Simulation summary

Ag5(PO4)F2 (Amm2) / r²SCAN (remark: elastically unstable) / C11 135 GPa / C12 61.8 GPa / C13 74.4 GPa / C22 76.8 GPa / C23 58.8 GPa / C33 98.2 GPa
HfO12P3Ta (R3c) / r²SCAN / energy separation between the two highest valence bands 0.00 eV
FeMn2N8Sr8 (C2/m) / r²SCAN / bulk modulus K 66 GPa
Mg12Sc (I4/mmm) / r²SCAN / bulk resistivity times mean free path along the axis where the product is largest 20.4 ×10⁻¹⁶ Ω m²
AgCa2O6W (P1) / r²SCAN / largest on-site spin moment (sphere-integrated) 0.40 μ_B
Pd5Si2Y (Immm) / r²SCAN / avg. Bader vol. (Y) 15.7 Å^3 / avg. Bader vol. (Pd) 18.1 Å^3 / avg. Bader vol. (Si) 12.2 Å^3
CaLaMg2Sn2 (P-3m1) / r²SCAN / real part of the dielectric function at 633 nm 5.9 / imaginary part of the dielectric function at 633 nm 19
Nb5Ru6Sc (P2/m) / r²SCAN / average interband dielectric loss factor ε″ over the 800–2500 nm band 40
Ag2TiTeO6 (R3) / r²SCAN / Vzz at the Ti nucleus 2.25 ×10²¹ V/m² / EFG asymmetry parameter η at the Ti site 0.00 / absolute value of eQV_zz/h at the titanium nucleus 13.5 MHz / maximum titanium nuclear quadrupole resonance (NQR) frequency 2.89 MHz / Vzz at the Te nucleus 1.71 ×10²¹ V/m² / EFG asymmetry parameter η at the Te site 0.00
C12H32Br2CoO10 (P-1) / r²SCAN+rVV10 / atomic volume 9 Å3/atom
C14H10ClN3S (P-1) / r²SCAN+rVV10 / n-type DOS effective mass 7.5 mₑ / Nc at 300 K 5.1e+20 per cm³ / ΔE to next CB 0.06 eV / hole effective mass 23 mₑ / density-of-states mass md* for holes 12 mₑ / Nv at 300 K 1e+21 per cm³
BaCsF6Hg (Imma) / r²SCAN / largest on-site spin moment (sphere-integrated) 0.32 μ_B / mean spin splitting ⟨ΔEs⟩ of the filled bands (topmost 1 eV) 0.004 eV / avg. spin splitting (CBM to CBM + 1 eV) 0.017 eV / E(best non-AM order) − E(best AM order) 0.4 meV per magnetic atom
Ir2Sc3Zn (P4/mmm) / r²SCAN / C11 234 GPa / C12 88.6 GPa / C13 93.1 GPa / C33 177 GPa / C44 84.9 GPa / C66 76.0 GPa
C5H18CeClO10 (P-1) / r²SCAN+rVV10 / net magnetic moment μ 0.0 μ_B/atom
CaPdPtIn5 (Imm2) / r²SCAN / imaginary part of the dielectric constant due to interband transitions at 3 eV 11 / imaginary part of the dielectric constant due to interband transitions at 5 eV 4.7
Cs2F6MgSr (P4/mmm) / r²SCAN / avg. Bader vol. (Cs) 32.4 Å^3 / avg. Bader vol. (Sr) 15.8 Å^3 / avg. Bader vol. (Mg) 5.3 Å^3 / avg. Bader vol. (F) 16.2 Å^3
BaInLiO3 (P21/m) / r²SCAN / formation energy from the elements -2.2 eV per atom
Tl3Ce2CrSe6 (C2/m) / r²SCAN+rVV10 / μ_Ce 0.98 μ_B / μ_Cr 3.06 μ_B
Eu2HSb (P4/nmm) / HSE06 / theoretical energy band gap 0.4 eV
Ba2NbO6W (Fm-3m) / HSE06 / theoretical direct band gap 0.96 eV
B2PPt8 (C2/m) / r²SCAN / imaginary part of the dielectric constant due to interband transitions at 3 eV 16 / imaginary part of the dielectric constant due to interband transitions at 5 eV 9.0
CHf3Pt (Cmcm) / r²SCAN / Hf 5d orbital occupancy per atom 2.9 / barycentre of the filled part of the Hf 5d band referenced to the Fermi energy -2.53 eV / Pt 5d orbital occupancy per atom 8.8 / barycentre of the filled part of the Pt 5d band referenced to the Fermi energy -4.07 eV / C 2p orbital occupancy per atom 3.4 / barycentre of the filled part of the C 2p band referenced to the Fermi energy -3.26 eV
CaGa4O8Sr (Imm2) / r²SCAN / energy separation between the two highest valence bands 0.14 eV
tetradymite-type Bi2Te2Se (R-3m) / r²SCAN+rVV10 / G-modulus 18.4 GPa / Young's modulus 45.9 GPa / Poisson's coefficient ν 0.24 / calculated density 7.56 g/cm^3 / bulk modulus under hydrostatic loading 27.3 GPa / elastic anisotropy index Aᵁ 1.7; vs expt.: density 8.08 g/cm³ (kawazulite, calculated from X-ray cell); Bi2Te2Se (alloy, R-3m): bulk modulus 38.3 GPa (synchrotron powder diffraction)
BaIrLa2O8 (P2/m) / r²SCAN / Ba 5p orbital occupancy per atom 5.9 / mean energy of the filled barium 5p states measured from the valence band edge -11.19 eV / La 5d orbital occupancy per atom 1.1 / mean energy of the filled lanthanum 5d states measured from the valence band edge -3.32 eV / La 4f orbital occupancy per atom 0.2 / mean energy of the filled lanthanum 4f states measured from the valence band edge -2.24 eV
Al6Au2Ga (Immm) / r²SCAN / volume-normalised absorption cross-section of a small spherical particle in water over 400–700 nm 6.6 μm²/μm³ / volume-normalised absorption cross-section of a small spherical particle in water over 700–1350 nm 9.2 μm²/μm³
CoCuLa2Zn (P21/m) / r²SCAN / real part of the dielectric function at 633 nm -5.1 / imaginary part of the dielectric function at 633 nm 23
Br7MnRb4 (C2/m) / r²SCAN+U+rVV10 / average net Bader charge per Rb atom 0.85 e / average net Bader charge per Mn atom 1.42 e / average net Bader charge per Br atom -0.69 e
MnNa2S4Sc (P2/m) / r²SCAN / Mn 3d orbital occupancy per atom 5.2 / barycentre of the filled part of the Mn 3d band referenced to the Fermi energy -3.46 eV / Sc 3d orbital occupancy per atom 1.6 / S 3p orbital occupancy per atom 5.0 / barycentre of the filled part of the S 3p band referenced to the Fermi energy -2.85 eV
kieserite-type CoSeO4·H2O / r²SCAN+U / Vzz at the Co nucleus -9.40 ×10²¹ V/m² / EFG asymmetry parameter η at the Co site 0.71 / absolute value of eQV_zz/h at the cobalt nucleus 95.5 MHz / maximum cobalt nuclear quadrupole resonance (NQR) frequency 19.4 MHz / Vzz at the H nucleus 3.17 ×10²¹ V/m² / EFG asymmetry parameter η at the H site 0.08
MnMo3 (Pm-3n) / r²SCAN / N_4d(EF) of Mo in states/(eV·Mo atom) 0.83 / N_3d(EF) of Mn in states/(eV·Mn atom) 0.86
Cs2BeBr4 (Pnma) / HSE06 / theoretical energy band gap 5.9 eV